According to r²SCAN with spin–orbit coupling, C24H20Br2N2O4 in P-1 has a r2SCAN gap with the coupling of 4.16 eV. According to r²SCAN with spin–orbit coupling, FrSbCl6 in C2/c has a r2SCAN gap with the coupling of 2.49 eV. At the r²SCAN with spin–orbit coupling level, Au3Ag5S4 in P1 shows a r2SCAN gap with the coupling of 1.24 eV. At the r²SCAN with spin–orbit coupling level, ZrHf7O16 in P1 shows a r2SCAN gap with the coupling of 4.73 eV. At the r²SCAN with spin–orbit coupling level, InRb5I6 in C2/m shows a r2SCAN gap with the coupling of 3.66 eV. At the r²SCAN with spin–orbit coupling level, CdH2Cl2 in C2/m shows a r2SCAN gap with the coupling of 4.72 eV. According to r²SCAN with spin–orbit coupling, Ag4Rb2S3 in C2/m has a r2SCAN gap with the coupling of 0.43 eV. According to r²SCAN with spin–orbit coupling, CdCu2GeSe2S2 in Fmm2 has a r2SCAN gap with the coupling of 0.46 eV. At the r²SCAN with spin–orbit coupling level, CuLaBaSe3 in Pnma shows a r2SCAN gap with the coupling of 1.12 eV. According to r²SCAN with spin–orbit coupling, AgBiSe2O8 in I-4 has a r2SCAN gap with the coupling of 1.74 eV. According to r²SCAN with spin–orbit coupling, Li2YBiS4 in P2/m has a r2SCAN gap with the coupling of 1.71 eV. According to r²SCAN with spin–orbit coupling, Tl2NaSbO6 in R3 has a r2SCAN gap with the coupling of 0.89 eV. At the r²SCAN with spin–orbit coupling level, Th6CoCl15 in Im-3m shows a r2SCAN gap with the coupling of 0.72 eV. According to r²SCAN with spin–orbit coupling, HgHfF6 in R-3 has a r2SCAN gap with the coupling of 4.08 eV. At the r²SCAN with spin–orbit coupling level, WTlCsS4 in P2_1/m shows a r2SCAN gap with the coupling of 2.15 eV. According to r²SCAN with spin–orbit coupling, Sr3MoN4 in Pmn21 has a r2SCAN gap with the coupling of 2.51 eV. According to r²SCAN with spin–orbit coupling, LiZr2N3 in Immm has a r2SCAN gap with the coupling of 1.03 eV. According to r²SCAN with spin–orbit coupling, Fr2SiB4O9 in C2 has a r2SCAN gap with the coupling of 4.99 eV. According to r²SCAN with spin–orbit coupling, U5Rb4O16Cl2 in P2_1/c has a r2SCAN gap with the coupling of 1.36 eV. At the r²SCAN with spin–orbit coupling level, TiZnAs2O6 in Pm shows a r2SCAN gap with the coupling of 3.04 eV. At the r²SCAN with spin–orbit coupling level, C16H10N4O4 in P-1 shows a r2SCAN gap with the coupling of 3.31 eV. At the r²SCAN with spin–orbit coupling level, Ga2TiF6 in C2/m shows a r2SCAN gap with the coupling of 2.41 eV. According to r²SCAN with spin–orbit coupling, Rb2Pd3Se4 in Fmmm has a r2SCAN gap with the coupling of 0.96 eV. According to r²SCAN with spin–orbit coupling, In2TeSe in P-6m2 has a r2SCAN gap with the coupling of 0.33 eV. According to r²SCAN with spin–orbit coupling, C24H14O in P2_1 has a r2SCAN gap with the coupling of 2.11 eV. At the r²SCAN with spin–orbit coupling level, Lu2Si2O7 in P2_1/c shows a r2SCAN gap with the coupling of 5.40 eV. Experiment gives Lu2Si2O7 (C2/m) an optical gap of 7.15 eV (10 K, exciton peak in synchrotron VUV luminescence excitation). At the r²SCAN with spin–orbit coupling level, SbTeAt in P3m1 shows a r2SCAN gap with the coupling of 0.24 eV. According to r²SCAN with spin–orbit coupling, C24H12 in P2_1/c has a r2SCAN gap with the coupling of 2.51 eV. Experimentally, C24H12 (P21/c) has an optical gap of 2.8 eV (film, 100 nm, electron energy-loss spectroscopy). According to r²SCAN with spin–orbit coupling, Mo2Ba5N7 in P-1 has a r2SCAN gap with the coupling of 1.08 eV. At the r²SCAN with spin–orbit coupling level, delafossite AgRhO2 in R-3m shows a r2SCAN gap with the coupling of 0.86 eV. As measured, it has an optical gap of 1.7 eV (the onset of absorption, at an unstated temperature, by diffuse reflectance, on a powder in KBr). According to r²SCAN with spin–orbit coupling, MoLi4O5 in P-1 has a r2SCAN gap with the coupling of 3.14 eV. At the r²SCAN with spin–orbit coupling level, Sr(SH)2·2H2O in C2/m shows a r2SCAN gap with the coupling of 4.31 eV.